Computed values

| formula | symmetry | case | observed | theory | remark | result |
|---|---|---|---|---|---|---|
| orthorhombic MnPd₂F₆ (manganese palladium fluoride) | #60 | - | - | r²SCAN+U | - | formation energy -1.93 eV/atom |
| rhombohedral V₂B₂N | #166 | - | - | DFT-PBE | - | largest atomic moment 0.90 μB; magnetisation 0.00 T; size of the spin polarisation at Fermi level 0.0 %; lead of parallel spins over the best other order -21 meV per magnetic atom |
| CeNi2Al5 | Immm | - | - | DFT-PBE | - | largest atomic moment 0.59 μB; magnetisation 0.00 T; size of the spin polarisation at Fermi level 0.0 %; lead of parallel spins over the best other order -2 meV per magnetic atom |
| orthorhombic Sr₅Cr₄O₉ (strontium chromium oxide) | #38 | pH: 7 | - | a Pourbaix diagram (r²SCAN+U, with tabulated energies of ions and oxides) | - | driving force to decompose in water at pH 7 and 1.23 V 1.14 eV per atom; share of its atoms other than O and H that dissolve or leave as gas at pH 7 and 1.23 V 100 %; volume of the solids with oxygen that it turns into at pH 7 and 1.23 V, over its own 0.0 |
| monoclinic NaAgFe₂Se₄ (sodium silver iron selenide) | #8 | - | - | r²SCAN+rVV10 | - | density 4.57 g/cm³; cohesive energy 3.54 eV/atom |
| PbAuF3 | I4/mmm | - | - | hybrid DFT (HSE06) | - | formation energy -1.69 eV/atom |
| trigonal Tl₂ReF₆ (thallium rhenium fluoride) | #164 | - | - | DFT (r2SCAN) | - | formation energy -2.25 eV/atom |
| LiV2F6 | P-31c | transition: Curie | - | r²SCAN+U fit to orders, mean field | - | mean-field Curie temperature by the fit to orders 159 K |
| monoclinic Ni₄SnGe₃ (nickel tin germanide) | #6 | - | - | DFT (r2SCAN) | - | density 8.37 g/cm³; energy above competing phases 38 meV/atom; cohesive energy 4.40 eV/atom; states at Fermi level 0.31 per eV per atom |
| orthorhombic AgF₄ (silver fluoride) | #43 | - | - | DFT (r2SCAN) | - | magnetic moment 0.00 μB/atom |
| SrPa2O6 | P63/mcm | - | - | DFT (r2SCAN) | - | electronic permittivity by r2SCAN 3.68 |
| NdSn4Sb4 | P3m1 | - | - | DFT-PBEsol | 4f levels left out | computed band gap 0.00 eV |
| orthorhombic TaCoP (tantalum cobalt phosphide) | #62 | - | - | DFT-PBEsol | - | volume 12.3 Å³/atom |
| orthorhombic perovskite sodium manganese trifluoride | - | - | Curie-Weiss temperature -117 K (distorted perovskite, from high-temperature susceptibility) | r²SCAN+U fit to orders | - | magnon bandwidth by the fit to orders 9 meV; Curie-Weiss temperature by the fit to orders -87 K; magnon speed by the fit to orders 3.3 km/s; mean-field Néel temperature by the fit to orders 87 K |
| cubic Li-Y-Mg-Pt compound LiYMgPt | #216 | - | - | DFT (r2SCAN) | - | volume 19.2 Å³/atom |
| tetragonal Ba₃Co₂O₆ (barium cobalt oxide) | #139 | - | - | r²SCANh | - | band gap by r2SCANh 2.04 eV; excess of the least direct gap over the band gap by r2SCANh 0.03 eV |
| hexagonal Ta₂VN₃ (tantalum vanadium nitride) | #189 | - | - | DFT (r2SCAN) | - | shear modulus 250.4 GPa; Young's modulus 604 GPa |
| hexagonal BaZn(CO₃)₂ | #176 | - | - | DFT (r2SCAN) | - | electronic permittivity by r2SCAN 2.89 |
| tetragonal BiSc₃O₄Cl₄ | #99 | - | - | r²SCAN+rVV10 | - | density 4.56 g/cm³; cohesive energy 5.43 eV/atom |
| orthorhombic Tl₂TaWO₆ (thallium tantalum tungsten oxide) | #74 | - | - | r²SCAN+U | - | largest atomic moment 0.29 μB; magnetisation 0.04 T; size of the spin polarisation at Fermi level 36 %; lead of parallel spins over the best other order 89.2 meV per magnetic atom |
| chromium aluminum carbide MAX phase | - | - | - | DFT (r2SCAN) | - | magnetic moment 0.00 μB/atom |
| trigonal Na₃Au(N₃)₂ | #164 | - | - | r²SCAN+rVV10 | - | formation energy -0.13 eV/atom |
| tetragonal BeP₂O₄F₄ | #82 | - | - | r²SCAN+rVV10 | - | density 1.25 g/cm³; energy above competing phases 10 meV/atom; cohesive energy 5.09 eV/atom |
| trigonal Ta-W-Mo compound Ta₄W₄Mo | #164 | - | - | DFT (r2SCAN) | - | volume 16.6 Å³/atom |